DFT results

Q: What does r²SCAN give for tetragonal ZnCdTe₂ in P4̄m2 (under biaxial strain of +2.4% in the (001) plane)?
A: The lowest optical phonon at the zone centre (negative if imaginary) is 46.73 cm⁻¹.

Task: estimate the optB88-vdW result for hexagonal Ti₂SiGe in P6̄m2 (under biaxial strain of -2.4% in the (0001) plane) (remark: without LO-TO splitting).
Answer: highest zone-center phonon frequency 400 cm⁻¹

Q: What does GGA-PBE give for orthorhombic Nb₂VN₃ in Immm (pressurized to 4.5 GPa)?
A: The net magnetic moment is 0.16 μB per atom.

Measurements on GaAs (F-43m) find a volume of 22.59 Å³/atom (diffraction).
Q: What does GGA-PBE give for gallium arsenide (GaAs)?
A: The volume is 24.0 Å³ per atom.

Task: estimate the GGA-PBE result for monoclinic silver tellurite (Ag₂TeO₃) in C2/m (remark: doubtful).
Answer: hole mass (harmonic mean over directions) 1.326 m_e

In experiments on MgTe (P63mc), the volume is 33.00 Å³/atom (diffraction).
Task: estimate the GGA-PBEsol result for MgTe in Fm-3m.
Answer: volume 25.8 Å³ per atom

Q: What does GGA-PBEsol give for TaNO in C2/m (-0.8% uniaxial strain along [100])?
A: The energy relative to the unstrained cell is 0.737 meV/atom and the uniaxial stress, positive in tension is -2.043 GPa.

Task: estimate the optB88-vdW result for orthorhombic AgInAsCl in I2₁2₁2₁.
Answer: volume 28.6 Å³ per atom

Task: estimate the GGA-PBEsol result for tetragonal TaSbO₅ in I4mm.
Answer: lattice constant a 5.283 Å, lattice constant c 9.235 Å, density 4.930 g/cm³, mean distance to the nearest neighbour 1.894 Å, shortest distance from Sb to its first shell of neighbours 1.910 Å and longest distance from Sb to its first shell of neighbours 1.915 Å

When unstrained CuInW2O8 (C2/c) is measured, the volume is 11.68 Å³/atom (diffraction).
Task: estimate the GGA-PBE result for monoclinic CuInW₂O₈ in P2 (under uniaxial strain of +2% in the [001] direction).
Answer: volume 12.2 Å³ per atom

Task: estimate the r²SCAN result for rhombohedral PbSi₉ in R3m (pressurized to 4 GPa).
Answer: calculated band gap 0.00 eV

Q: What does GGA-PBE give for rhombohedral NdLa in R3̄m (under biaxial strain of +0.75% in the (0001) plane)?
A: The strain normal to the (0001) plane is -0.268 %.

Q: What does WC give for MgFe2O4 in I41/amd (-0.8% uniaxial strain along [100])?
A: The calculated band gap is 0.00 eV.

Task: estimate the MACE-MPA-0 (machine-learned potential) result for rhombohedral GeSi₉ in R3m.
Answer: volume 20.7 Å³ per atom

Task: estimate the CHGNet 0.3.0 (machine-learned potential) result for fergusonite lutetium tantalate in C2/c (-1.5% biaxial (010) strain at constant perpendicular cell length).
Answer: energy relative to the unstrained cell 7.423 meV/atom and mean in-plane stress, positive in tension -6.926 GPa

Task: estimate the vdW-DF-cx result for In4Al2N3P3 in Cm.
Answer: density of states within about 0.4 eV of the Fermi level 0.108 states/eV per atom